DFT results

[HSE06+D3(BJ)] C30H16N9 (P-1): mean atomic volume = 11 A^3/atom; vs observed: volume 11.43 Å³/atom (100 K, diffraction)
[r2SCAN] CuY₂Ge₆ (Amm2), under uniaxial strain of +2% in the [010] direction: mean atomic volume = 20 A^3/atom
[r2SCAN] Pb₂CaTe₃ (Immm): mean atomic volume = 34 A^3/atom
[r2SCAN+D3(BJ)] C2H8FN4O4P (Cc): mean atomic volume = 9 A^3/atom; vs observed: volume 9.40 Å³/atom (120 K, diffraction)
[MACE-MPA-0 (machine-learned potential)] GaAlBe₂Si₂As₆ (P1): mean atomic volume = 21 A^3/atom
[LDA] ZrHfI₄Cl₂ (C2), (001) plane strained biaxially by -1%: mean atomic volume = 32 A^3/atom
[r2SCAN] Ag₂Au (Immm): mean atomic volume = 17 A^3/atom
[HSE06] AlB₂N₂P (P3m1), at p = 4 GPa: mean atomic volume = 9 A^3/atom